DFT results

At the PBE0 level, AgGa2AsSe2 (I-4m2) shows a calculated direct gap Eg,dir of 1.516 eV.
At the BEEF-vdW level, In3AsS2Se4 (Cm, no. 8) shows an orientationally averaged effective hole mass (harmonic average) of 0.660 m_0.
According to LDA, ordered Cd0.6Zn0.4Se0.2Te0.8 (R3m, no. 160) (remark: doubtful: the gap is so narrow that the bands may be inverted) has a me* of 0.04 m_0.
As measured, unstrained SnSe (Pnma) has a band gap of 0.9 eV (approximate). At the PBEsol0 level, orthorhombic SnSe (Pnma, no. 62) (+1.6% uniaxial strain along [100]) shows a calculated electronic band gap of 1.59 eV.
According to r²SCAN, CdYSn2 (P4/mmm) (remark: without LO-TO splitting) has a highest optical phonon frequency at Γ of 168 1/cm.
At the PET-MAD-S 1.6+D3(BJ) (machine-learned potential) level, Sn2HfGeN4 (Cm) (+1% uniaxial strain along [010]) shows an E_strained − E_unstrained of 0.875 meV atom⁻¹ and a σ (uniaxial, tension positive) of 1.839 GPa.
When BeTe (F-43m) is measured, the highest zone-centre phonon is 461 cm⁻¹ (film, Raman scattering). At the HSE06 level, zincblende BeTe (remark: without LO-TO splitting) shows a highest optical phonon frequency at Γ of 474 1/cm.
At the HSE06+D3 level, ordered In0.5Al0.5Cl3 (C2, no. 5) shows a minimum distance from Cl to its nearest neighbors of 2.326 Å and a maximum first-shell bond length around chlorine of 2.524 Å.
According to PBEsol, RbKPb2S3 (Cm, no. 8) has a ΔHf of -0.77 eV per atom.
According to HSE06, ordered In0.75Al0.25P0.5As0.5 (Amm2, no. 38) has a calculated direct gap Eg,dir of 1.292 eV.
According to r²SCAN, Mn2AlB2 MAB phase (+3% biaxial strain in the (001) plane, other dimensions held) (remark: without LO-TO splitting) has a highest optical phonon frequency at Γ of 822 1/cm.
At the HSE06 level, CoSi (Pnma, no. 62) (+0.5% uniaxial strain along [010]) shows a mean atomic volume of 11.2 Å³ per atom.
At the AM05 level, FeRh2In (P4/mmm, no. 123) (remark: doubtful: it includes the strain energy of another functional's geometry) shows a ΔHf of -0.18 eV per atom.
At the PBEsol level, V4Pd (I4/mmm, no. 139) shows a DOS within ~0.2 eV of EF of 1.230 states/eV per atom, a shear modulus (VRH average) of 22.67 GPa, a VRH Young's modulus of 65.59 GPa, a second-order elastic constant C11 of 263.6 GPa, a second-order elastic constant C12 of 185.9 GPa and a second-order elastic constant C13 of 168.2 GPa.
According to PBEsol, WSi3O8 (Immm, no. 71) has a calculated electronic band gap of 0.00 eV.
At the r²SCAN level, Ti3Sn (I4/mmm, no. 139) shows a DOS within ~0.2 eV of EF of 1.039 states/eV per atom, a mean magnitude of the group velocity on the Fermi surface of 2.556 10⁵ m/s, a Drude plasma energy ħω_p averaged over directions of 3.361 eV, an intraband plasma energy for polarisation parallel to the basal plane of 3.556 eV, a product of resistivity and electron mean free path, averaged over directions of 13.16 10⁻¹⁶ Ω m² and an in-plane ρλ product of 13.02 10⁻¹⁶ Ω m².
According to vdW-DF-C09, ZrAuCd4 (P6/mmm, no. 191) has a DOS within ~0.2 eV of EF of 0.487 states/eV per atom.
In experiments on KNbSe2 (P63/mmc), a = 3.48, c = 17.04 Å (diffraction). At the r²SCAN level, KNbSe2 (P63/mmc, no. 194) shows a density of 5.247 g cm⁻³, a mean nearest-neighbour distance of 2.783 Å, a lattice constant a of 3.612 Å, a unit cell dimension c of 16.24 Å and a Se-site bond length averaged over the 3 nearest neighbours of 2.642 Å.
According to MS-B86bl, HfRhPtAu (Pmmm, no. 47) has a mean atomic volume of 15.9 Å³ per atom.
According to HSE06, RbO2Cl (C2/c, no. 15) has a calculated electronic band gap of 4.70 eV.
According to PBEsol, Rb2HgSe (Fm-3m) has a second-order elastic constant C44 of 13.35 GPa, a ν (Hill average) of 0.265, a longitudinal wave speed cL in a polycrystal of 2.379 km/s, a speed of sound (shear waves, polycrystal) of 1.346 km/s and a ΘD (elastic) of 138.0 K.
According to PET-OMAD-S (machine-learned potential), ordered TaW0.5Mo0.5 (P4/mmm, no. 123) has a mean atomic volume of 16.4 Å³ per atom.
According to r²SCAN, MgTiIrIn (F-43m, no. 216) (remark: without LO-TO splitting) has a highest optical phonon frequency at Γ of 312 1/cm.
At the HSE06 level, TlTeS (Cmcm, no. 63) (at 4.5 GPa) (remark: doubtful: it relaxed to a cell whose proportions differ from the given one's by over 8%) shows a wavenumber of the lowest-lying optical phonon at the Brillouin zone centre (negative if imaginary) of 31.50 1/cm.
According to HSE06, Rb3KH4 (Pm-3m) has a ΔHf of -0.19 eV per atom.
According to r²SCAN, BaAgAsSe3 (P21/m, no. 11) (on the lattice of BaAgSbSe3) has a mean nearest-neighbour distance of 2.717 Å and an As-site bond length averaged over the 6 nearest neighbours of 2.846 Å.
According to r²SCAN, TiNb3 (Fm-3m, no. 225) has a B0 of 158 GPa.
At the OFR2 level, Pd2AuZn3 (P4/mmm, no. 123) shows a mean atomic volume of 14.3 Å³ per atom.
According to r2SCAN+D4, ordered Cd0.5Zn0.5S0.75Te0.25 (R3m, no. 160) (-3% biaxial strain in the (0001) plane) has a mean atomic volume of 23.2 Å³ per atom.
According to r²SCAN, MgLuAu2Zn2 (P-3m1) (on the lattice of MgLaAu2Zn2) has a mean nearest-neighbour distance of 2.760 Å and a Lu-site bond length averaged over the 14 nearest neighbours of 3.239 Å.
At the r²SCAN level, 1T-VS2 (P-3m1) (-1.2% uniaxial strain along [11-20]) shows a total magnetic moment per atom of 0.32 Bohr magnetons per atom.
According to vdW-DF-cx, LaAu2Zn2 (I4/mmm, no. 139) (+1.5% uniaxial strain along [001]) has a mean atomic volume of 20.4 Å³ per atom.